{"formula": "lanthanum sulfobromide", "sg": "Pbca", "xc": "DD-RSH-CAM with spin-orbit coupling", "calculated electronic band gap [eV]": 4.28}
{"formula": "Mo3Al8", "sg": "C2/m", "xc": "r²SCAN", "average volume per atom [A^3/atom]": 14.9}
{"formula": "BiScTe3", "sg": "R3m", "xc": "rev-vdW-DF2", "calculated electronic band gap [eV]": 0.65}
{"formula": "CuZn8Ta15N32", "sg": "C2", "xc": "r²SCAN", "bulk modulus B [GPa]": 191}
{"formula": "Mg2MnWO6", "sg": "P21/c", "xc": "r²SCAN", "modulus of elasticity in shear [GPa]": 71, "modulus of elasticity in tension [GPa]": 183}
{"formula": "NdGaTe2", "sg": "R-3m", "xc": "r²SCAN", "remark": "no self-trapped carrier was found", "self-trapping energy for holes [eV]": 0.00}
{"formula": "Mg3HgS4", "sg": "P-43m", "xc": "DD-r2SCANH with spin-orbit coupling", "difference between the lowest direct and fundamental band gaps (E_dir − Eg) in DD-r2SCANH [eV]": 0.00}
{"formula": "Ba(SCN)Cl", "sg": "P21/m", "xc": "HSE06", "total magnetic moment per atom [Bohr magnetons per atom]": 0.00}
{"formula": "Nb3AlC (010) surface", "sg": "Cmcm", "xc": "RPBE", "CO adsorption energy (RPBE) [eV]": -2.40}
{"formula": "Fe3Ir13 (111) surface", "sg": "Amm2", "xc": "r²SCAN", "remark": "on the FeIr3 side of (111), O next to Fe, H to Ir", "dissociation barrier of adsorbed H2O (r2SCAN) [eV]": 0.73, "r2SCAN activation energy for H2O dissociation from the gas phase [eV]": 0.11, "transition-state energy ETS for dissociative adsorption of H2O (r²SCAN) [eV]": 0.112}
{"formula": "Sr10Bi4O3", "sg": "I4/mmm", "xc": "r2SCAN+rVV10", "bulk modulus B [GPa]": 40}
{"formula": "Ag4Ta7NbF48", "sg": "P1", "xc": "HSE06", "calculated Eg (with SOC) [eV]": 3.21}
{"formula": "Ba2MnTe3", "sg": "Pnma", "xc": "SCAN", "formation energy per atom [eV atom⁻¹]": -1.53}
{"formula": "barium trisulfide", "sg": "P-421m", "xc": "r²SCAN", "modulus of elasticity in shear [GPa]": 23, "modulus of elasticity in tension [GPa]": 58}
{"formula": "Sc5SiSe5", "sg": "C2/m", "xc": "r²SCAN", "specific surface energy of the easiest face in its most favourable termination [J/m²]": 0.54, "work function of the most stable termination of the lowest-energy surface [eV]": 3.88}
{"formula": "CuBS2", "sg": "I-42d", "xc": "r2SCANh", "formation energy per atom [eV atom⁻¹]": -0.48}
{"formula": "Nb2N3 (013) surface", "sg": "Pnma", "xc": "r²SCAN", "electron work function [eV]": 4.36}
{"formula": "Fe2Co5Ni5", "sg": "P4/mmm", "xc": "r²SCAN", "modulus of elasticity in shear [GPa]": 94, "modulus of elasticity in tension [GPa]": 246}
{"formula": "VNiSi", "sg": "Pnma", "case": "(101) surface", "xc": "r²SCAN", "electron work function [eV]": 4.16}
{"formula": "Zn5Te4S", "sg": "Imm2", "xc": "r2SCANh", "calculated electronic band gap [eV]": 2.01}
{"formula": "Ta4Fe2N", "sg": "Fd-3m", "case": "V_N⁰ defect", "xc": "r²SCAN", "M_tot(with vacancy) − M_tot(pristine) [μB]": -0.04}
{"formula": "AlB2-type BaGa2 (11-22) surface", "xc": "r²SCAN", "surface energy σ [J/m²]": 0.76}
{"formula": "BiGaO4 (100) surface", "sg": "I41md", "xc": "r2SCAN+U+rVV10", "surface energy σ [J/m²]": 1.11}
{"formula": "HgAsP", "sg": "R3m", "xc": "r2SCAN+rVV10", "formation energy per atom [eV atom⁻¹]": 0.06}
{"formula": "RhPd2", "sg": "I4/mmm", "xc": "r²SCAN", "bulk modulus B [GPa]": 200}
{"formula": "Pt2Ge3", "sg": "Pnma", "xc": "r²SCAN", "average volume per atom [A^3/atom]": 17.6}
{"formula": "Sm3AgN", "sg": "Imma", "case": "V_N⁰ defect, N-rich", "xc": "r²SCAN", "defect formation enthalpy ΔHf [eV]": 3.84}
{"formula": "AgZn2BO4", "sg": "I-42m", "case": "gap: HSE06, wavelength: 589, thickness: 500", "xc": "r2SCAN with independent particles and HSE06's gap, at long wavelengths", "zero-frequency IPA refractive index n(0)": 1.97, "IPA birefringence Δn(0) in the static limit": 0.034}
{"formula": "Zr13Zn2", "sg": "P-1", "xc": "r²SCAN", "bulk modulus B [GPa]": 97}
{"formula": "CdI2-type silicon(IV) sulfide", "case": "Sb_Si defect", "xc": "the study of a defect (r2SCAN+rVV10, against HSE06's band edges, with one trapped carrier's self-interaction removed)", "defect formation energy for a midgap Fermi level, minimized over the allowed atomic chemical potentials [eV]": 0.79}
{"formula": "AgCuIn2Te4", "sg": "I-42m", "xc": "the study of doping limits (r2SCAN+rVV10, against HSE06's band edges)", "n-type pinning energy below the CBM [eV]": 0.06, "p-type dopability limit above the valence band edge [eV]": -0.20}
{"formula": "indium oxide fluoride", "sg": "Fddd", "xc": "r²SCAN", "average volume per atom [A^3/atom]": 12.6, "measured": "volume 12.48 Å³/atom (diffraction)"}